Simulation summary

* alpha-scandium: DFT (PBE) unit-cell parameter a 3.317 Å, c-axis length 5.155 Å, crystal density 3.040 g/cc, average nearest-neighbour interatomic distance 3.211 Å, shortest interatomic distance d_min 3.211 Å; vs measured: a = 3.308, c = 5.267 Å (hcp, 298 K), density = 2.99 g/cm³ (α, 293 K)
* Heusler MnNi2Sb: DFT (LDA) unit-cell parameter a 5.903 Å, crystal density 9.499 g/cc, average nearest-neighbour interatomic distance 2.556 Å, shortest interatomic distance d_min 2.556 Å; vs measured: a = 6.027 Å (L2_1 Heusler austenite)
* GeNiPd (P4/nmm): DFT (PBEsol) unit-cell parameter a 3.586 Å, c-axis length 6.213 Å, crystal density 9.883 g/cc, average nearest-neighbour interatomic distance 2.387 Å, shortest interatomic distance d_min 2.356 Å; vs measured: a = 3.595, c = 6.272 Å (PbFCl type, X-ray diffraction), density = 9.74 g/cm³ (PbFCl type, X-ray density, X-ray diffraction)
* ordered W0.25Mo0.75N (P-6m2): DFT (PBEsol) unit-cell parameter a 2.837 Å, c-axis length 11.35 Å
* Ge2SiN4 (Pm), Sb substituting for Si (site 1 of 2), 25% Sb: DFT (PBE) unit-cell parameter a 8.132 Å, length of lattice vector b 3.117 Å, c-axis length 8.045 Å, average bond length at the dopant site (4 nearest neighbors) 2.077 Å, relative variation of the volume per atom 4.652 %
* GaGeMn (P4/nmm): DFT (PBE) unit-cell parameter a 3.943 Å, c-axis length 5.873 Å, crystal density 7.176 g/cc, average nearest-neighbour interatomic distance 2.530 Å, shortest interatomic distance d_min 2.519 Å; vs measured: a = 3.966, c = 5.885 Å
* FeMnNi2 (P4/mmm): DFT (PBE) unit-cell parameter a 2.627 Å, c-axis length 6.867 Å, crystal density 7.995 g/cc, average nearest-neighbour interatomic distance 2.519 Å, shortest interatomic distance d_min 2.509 Å
* Al2Ga2N3P (P3m1): DFT (PBEsol) unit-cell parameter a 3.288 Å, c-axis length 10.96 Å
* GeN4Si2 (R3m), O substitutional on N (O_N) (site 4 of 4), substitution level 1/16: DFT (r2SCAN) unit-cell parameter a 5.568 Å, c-axis length 13.98 Å, average bond length at the dopant site (4 nearest neighbors) 1.947 Å, relative variation of the volume per atom 1.650 %
* ordered TaSnS3Te0.5Se0.5 (P3m1): rVV10 unit-cell parameter a 3.635 Å, c-axis length 24.51 Å, crystal density 5.910 g/cc, average nearest-neighbour interatomic distance 2.597 Å, average distance from Ta to its 3 nearest neighbors 2.520 Å
* ZrTa3C4 (Pm-3m), Si substituting for C (next to 4 Ta and 2 Zr), 1 in 16: DFT (PBEsol) unit-cell parameter a 4.535 Å, average bond length at the dopant site (6 nearest neighbors) 2.413 Å, relative variation of the volume per atom 3.047 %
* ordered In0.75Ga0.25P (P-43m), S substitutional on P (S_P), substitution level 1/16: DFT (PBEsol) unit-cell parameter a 5.785 Å, average bond length at the dopant site (4 nearest neighbors) 2.584 Å, relative variation of the volume per atom 0.943 %
* Ge2N3Na (Cmc21): DFT (PBEsol) unit-cell parameter a 9.886 Å, length of lattice vector b 5.790 Å, c-axis length 5.131 Å, crystal density 4.756 g/cc, average nearest-neighbour interatomic distance 1.915 Å, average distance from Na to its 4 nearest neighbors 2.415 Å; vs measured: a = 9.866, b = 5.783, c = 5.122 Å (powder, time-of-flight neutron diffraction, on the paper's own axes)
* MgO3Zn2 (Imm2), +1% biaxial epitaxial strain on (100), i.e. {110} referred to the cubic parent cell: DFT (PBEsol) unit-cell parameter a 3.213 Å, length of lattice vector b 3.274 Å, c-axis length 13.66 Å
* Ta2W3Mo2 (Fmm2): DFT (PBEsol) unit-cell parameter a 3.169 Å, length of lattice vector b 4.512 Å, c-axis length 31.37 Å
* CdLi2Pb (Fm-3m), In substitutional on Cd (In_Cd), substitution level 1/8: DFT (PBEsol) unit-cell parameter a 6.738 Å, average bond length at the dopant site (8 nearest neighbors) 2.936 Å, relative variation of the volume per atom 0.614 %
* Fe2CoPd (P4/mmm): DFT (PBEsol) unit-cell parameter a 2.691 Å, c-axis length 6.688 Å
* Cd3Mg3S5Se (P3m1): DFT (PBE) unit-cell parameter a 4.158 Å, c-axis length 20.19 Å
* YNbO4 (P2/c): DFT (PBEsol) unit-cell parameter a 5.090 Å, length of lattice vector b 5.396 Å, c-axis length 5.283 Å
* CdPtF6 (R-3): DFT (PBEsol) (remark: doubtful) unit-cell parameter a 5.168 Å; vs measured: a = 5.118, c = 14.623 Å (diffraction)
* NbO4Ti (Pmn21): DFT (PBEsol) unit-cell parameter a 2.946 Å, length of lattice vector b 9.469 Å, c-axis length 4.736 Å, crystal density 5.146 g/cc, average nearest-neighbour interatomic distance 1.971 Å, average distance from Nb to its 6 nearest neighbors 2.027 Å
* ordered Mg0.5Zn0.5Se (P4/mmm): DFT (PBE) unit-cell parameter a 3.845 Å, c-axis length 5.454 Å
* ordered LiTa0.5Nb0.5O3 (R3): DFT (PBE) unit-cell parameter a 5.187 Å, c-axis length 13.96 Å, crystal density 5.878 g/cc, average nearest-neighbour interatomic distance 1.940 Å, average distance from Li to its 6 nearest neighbors 2.178 Å
* ordered Sn0.125Si0.375Ge0.5 (Cm): DFT (PBEsol) unit-cell parameter a 13.37 Å, length of lattice vector b 4.020 Å, c-axis length 6.967 Å, conventional-cell β 99.97 deg